At the EAM (force field) level, the (010) surface of Fe4Ni (space group Fmmm) (5.9 Å film) shows a surface energy γ of 1.6 J m-2.
According to DFT (r2SCAN), the (010) surface of W2MoGe2Si4 (space group C2/m) (9.1 Å film) has a workfunction of 4.4 eV.
According to DFT (PBEsol), chalcopyrite ZnSnAs2 (space group I-42d) has a mean atomic volume of 25 Å^3/atom. In the lab, it shows a volume of 25.04 Å³/atom (diffraction).
At the DFT (PBE) level, a neutral N vacancy in theta-TaN (space group P-6m2) (36-atom cell) (remark: doubtful) shows a density of states N(E) averaged over approximately E_F ± 0.4 eV of 0.168 states/eV per atom.
According to DFT (PBEsol), the neutral hafnium vacancy in HfPtSi (space group F-43m) (24 atoms/cell) has an average outward breathing displacement of the defect's nearest neighbours of -0.067 angstrom and a max. displacement of host atoms of 0.067 angstrom.
According to DFT (PBE), a (010)-oriented Fe3Co2Ni surface (space group Cmmm) (slab thickness = 5.8 Å) has an average distance from each atom to its closest neighbor of 2.425 angstrom, a geometric slab thickness excluding atomic radii of 4.011 angstrom and a shortest interatomic distance of 2.382 angstrom.
At the DFT (PBE) level, Nb substituting for Hf in Zr2HfSiO8 (space group Cmmm) (1 in 4) shows a total spin moment per cell of 1 μ_B.
According to SevenNet-0 (machine-learned potential), YSiGeTaO8 (space group I-4) has a mean atomic volume of 11 Å^3/atom.